DFT results

Within HSE06, Cr3WCu4Al4 in I4mm, tetragonal is found to have a V/N of 12.9 Å3/atom.
Within LDA, Mg3Zr in P4/mmm is found to have a V/N of 20.9 Å3/atom.
La2RuPtSi6 in Amm2 was studied in SOGGA, where its V/N equals 17.6 Å3/atom.
1:2 ordered perovskite Ba3CaTa2O9 was studied in PBEsol, where its V/N equals 14.5 Å3/atom.
CdZn3Se3Te in R3m was studied in PET-MAD-S 1.6 (machine-learned potential), where its V/N equals 25.6 Å3/atom.
PbCdSn2Se4 in P2/m (+0.75% uniaxial strain along [100]) was studied in r²SCAN, where its V/N equals 26.8 Å3/atom.
Cu2InScO4 in P2/m was studied in PET-OMAD-S (machine-learned potential), where its V/N equals 13.1 Å3/atom.
Within MACE-MPA-0 (machine-learned potential), Rh2ZnSi in P4/mmm is found to have a V/N of 13.3 Å3/atom.
Within r2SCAN+D3(BJ), Na2IrNi in R3m, rhombohedral is found to have a V/N of 18.0 Å3/atom.
HfCoGe2 in P4/nmm (+4.5% biaxial strain in the (110) plane) was studied in r²SCAN, where its V/N equals 16.7 Å3/atom.
Within r2SCAN+SOC, CsKMg2SbAs in Imm2, orthorhombic is found to have a V/N of 32.6 Å3/atom.
Fr2Rb2CuAg3Te4 in Cm, monoclinic was studied in PET-MAD-S 1.6 (machine-learned potential), where its V/N equals 36.1 Å3/atom.
Within HSE06, Cd4SnS5 in I4/mmm, tetragonal is found to have a V/N of 21.1 Å3/atom.
InGaAl2Sb4 in I-4, tetragonal was studied in r²SCAN, where its V/N equals 30.6 Å3/atom.
Within HSE06, W2Ru3Ir3 in Amm2 is found to have a V/N of 14.0 Å3/atom.
Li2BaSe2 in I4/mmm, tetragonal was studied in PBEsol, where its V/N equals 22.3 Å3/atom.
Zr4Ta4AgAu3 in I4mm, tetragonal was studied in r²SCAN, where its V/N equals 19.2 Å3/atom.
Within r2SCAN+SOC, C49 HfSi2 in Cmcm (at 8 GPa) is found to have a V/N of 15.3 Å3/atom. In experiments on HfSi2 (Cmcm) at ambient pressure, the volume is 16.23 Å³/atom (diffraction).
Within rVV10, ZrS3 in P21/m (-1.5% uniaxial strain along [010]) is found to have a V/N of 21.2 Å3/atom.
ScNbC2 in R-3m was studied in PET-OMat-S (machine-learned potential), where its V/N equals 11.9 Å3/atom.
MgBePb2P2As2 in P1 was studied in TPSS, where its V/N equals 25.3 Å3/atom.
Within LDA, PtSBr2 in P21/m (-1% biaxial strain in the (100) plane) is found to have a V/N of 22.3 Å3/atom.
Ni2PdCu3P6 in R-3, rhombohedral was studied in r²SCAN, where its V/N equals 13.9 Å3/atom.
Within PBEsol, Ca3Al in P-6m2, hexagonal is found to have a V/N of 34.1 Å3/atom.
CdMgS2 in Pmn21, orthorhombic was studied in r²SCAN, where its V/N equals 24.0 Å3/atom.
Within rVV10, MgTi4InN2 in P-6m2, hexagonal is found to have a V/N of 14.8 Å3/atom.
Within HISS+SOC, BaCuSn in P4/nmm is found to have a V/N of 29.2 Å3/atom.
2H-SiC in P63mc (+1% uniaxial strain along [11-20]) was studied in r²SCAN, where its V/N equals 10.4 Å3/atom. When unstrained SiC (P63mc) is measured, the volume is 10.34 Å³/atom (diffraction).
AgAuCdSiS4 in I-4, tetragonal was studied in LDA, where its V/N equals 21.1 Å3/atom.
RuSn2 in I4/mcm, tetragonal was studied in r2SCAN+D3(BJ), where its V/N equals 19.3 Å3/atom. Experimentally, it has a volume of 19.37 Å³/atom (diffraction).
Ag2ZnSiO4 in I-4, tetragonal was studied in PBEsol, where its V/N equals 12.8 Å3/atom. Experimentally, Ag2ZnSiO4 (Pc) has a volume of 12.98 Å³/atom (diffraction).
ScV2N2 in Immm, orthorhombic was studied in PBEsol, where its V/N equals 11.2 Å3/atom.